Simulation summary

Q: What does LDA give for antimony on the tin site in SnSi<sub>9</sub> (R3m) (1 in every 4 substituted) (remark: doubtful: it includes the strain energy of another functional's geometry)?
A: The substitutional energy is 0.3 eV.

Q: What does PBE give for NaAgLi<sub>2</sub>S<sub>2</sub> (P-4m2)?
A: The bulk modulus is 42 GPa.

Task: estimate the PBEsol result for rutile VO<sub>2</sub> (1 0 0) (slab thickness = 4.6 Å) (remark: doubtful).
Answer: specific surface energy 0.9 J/m²

Task: estimate the PET-OMat-S (machine-learned potential) result for CoAg (P-6m2).
Answer: heat of formation 0.4 eV atom⁻¹

Task: estimate the optB88-vdW result for tetragonal BaWO<sub>4</sub> (0 0 1) (slab thickness = 12.9 Å) (remark: doubtful: it includes the strain energy of another functional's geometry).
Answer: specific surface energy 0.6 J/m²

Task: estimate the PBE+D3(BJ) result for a nanosheet of In<sub>2</sub>SeS (R3m) (N = 2 layers).
Answer: cleaving energy 0.3 J/m²

Task: estimate the PBEsol result for WMoGe2Si2 (Amm2).
Answer: density of states within about 0.4 eV of the Fermi energy 0.185 states/eV per atom

Task: estimate the r2SCAN result for a nanosheet of Zr<sub>2</sub>Se<sub>3</sub>S (Cm) (1L) (remark: doubtful).
Answer: E<sub>vac</sub> − E<sub>VBM</sub> 6.0 eV

Q: What does PBE give for Pt<sub>3</sub>Zn<sub>2</sub>Ni (C2/m)?
A: The average distance d<sub>avg</sub> from Zn to the 12 nearest atoms is 2.731 Å and the average distance d<sub>avg</sub> from Ni to the 12 nearest atoms is 2.710 Å.

Task: estimate the optB86b-vdW result for zirconium on the niobium site in cubic Laves phase NbCo<sub>2</sub> (1 in every 8 substituted) (remark: doubtful: it includes the strain energy of another functional's geometry).
Answer: substitutional energy -0.4 eV

Task: estimate the vdW-DF-cx result for a nanosheet of Bi<sub>2</sub>Te<sub>3</sub> (R-3m) (N = 3 layers).
Answer: theoretical band gap 0.4 eV
In experiments on Bi2Te3 (rhombohedral tetradymite, R-3m), the band gap is 0.14 eV (film, 10 layers, 300 K, ARPES).

Q: What does MS2 give for Si substituting for C in a sheet of C (1 in 32) (remark: doubtful)?
A: The EA is 4.0 eV.

Q: What does PBEsol give for Ge substituting for Al in LiAlH4 (P-43m) (1 in 8) (remark: doubtful)?
A: The total spin moment m<sub>s</sub> of the cell is 0.331 μ_B and the highest spin moment of any atom is 0.004 μ_B.

Q: What does PBE+D3(BJ) give for the (110) surface of zinc-blende ZnS (F-43m) (3.8 Å film)?
A: The theoretical direct band gap is 3.110 eV.
When bulk ZnS (sphalerite, F-43m) is measured, the band gap is 3.6 eV (at Γ).

Task: estimate the PBEsol result for the (100) surface of MnSeO3 (Pnma) (6.0 Å film) (remark: not the ground state).
Answer: specific surface energy 0.4 J/m²

Task: estimate the LDA result for ZrS (10-10) (P6<sub>3</sub>/mmc) (slab thickness = 8.7 Å).
Answer: work function φ 3.9 eV

Task: estimate the PBE result for boron on the carbon site in cubic Ti<sub>2</sub>C (with 12.5% boron).
Answer: density of states within about 0.4 eV of the Fermi energy 0.580 states/eV per atom

Q: What does revTPSS give for Pt<sub>6</sub>GaBi (P4/mmm)?
A: The density of states within about 0.4 eV of the Fermi energy is 0.518 states/eV per atom.

Q: What does r2SCAN give for bcc In (1 1 0) (slab thickness = 10.5 Å)?
A: The specific surface energy is 0.3 J/m².
Measurements on In (I4/mmm) find a mean surface energy of 0.6 J/m².

Task: estimate the r2SCAN+rVV10 result for a two-dimensional structure of ordered Bi₂S₀.₅Se₀.₅Te₂ (C2/m, monoclinic) (layer count 2).
Answer: E<sub>vac</sub> − E<sub>VBM</sub> 5.3 eV

Task: estimate the LDA result for a film, in (100) orientation, of CoAl (~8 Å thick, indexed on the ordered crystal's axes, outermost Al replaced by Ge) (remark: doubtful).
Answer: work function φ 4.8 eV

Q: What does MEAM (force field) give for D022 VPd<sub>3</sub> (1 0 0) (I4/mmm) (slab thickness = 3.8 Å)?
A: The specific surface energy is 2.2 J/m².

Q: What does PBE give for Si<sub>2</sub>CGe (0 1 0) (Cm) (slab thickness = 6.9 Å)?
A: The theoretical band gap is 0.3 eV.

Task: estimate the PBEsol result for BaSnS<sub>2</sub> (0 1 0) (P2<sub>1</sub>/c) (slab thickness = 12.0 Å).
Answer: avg. NN distance r<sub>NN</sub> 2.684 Å, film thickness (nucleus to nucleus) 9.096 Å and smallest interatomic separation 2.524 Å

Q: What does LDA give for Y<sub>3</sub>C<sub>2</sub>Br (P-3m1) (remark: doubtful: the gap is so narrow that the bands may be crossed or inverted)?
A: The theoretical band gap is 0.1 eV.

Q: What does LDA give for MgSc (R-3m)?
A: The density of states within about 0.4 eV of the Fermi energy is 1.118 states/eV per atom.

Q: What does PBEsol give for V<sub>2</sub>CSi (11-20) (R-3m) (slab thickness = 8.6 Å)?
A: The work function φ is 4.1 eV.

Task: estimate the PBE result for mercury on the gallium site (12-fold site) in In<sub>2</sub>AlGa<sub>5</sub> (Fmmm) (with 20% mercury) (remark: doubtful).
Answer: cell length c 12.73 Å

Q: What does PBEsol give for the (110) surface of MnRh (Pm-3m) (4.2 Å film)?
A: The magnetic moment is 2.0 μB/atom.

Q: What does PBE give for Ni<sub>3</sub>Al<sub>4</sub> (P-1)?
A: The density of states within about 0.4 eV of the Fermi energy is 0.503 states/eV per atom.

Q: What does LDA give for sulfur on the bromine site in Li<sub>5</sub>Cl<sub>3</sub>Br<sub>2</sub> (R-3m) (1 in every 8 substituted)?
A: The unit-cell parameter a is 3.589 Å, the cell length c is 44.69 Å, the average distance from the dopant site to its 6 nearest neighbors is 2.540 Å and the volumetric strain based on volume per atom is -1.213 %.

Task: estimate the HSE03 result for RbAsF<sub>6</sub> (R-3).
Answer: theoretical band gap 7.0 eV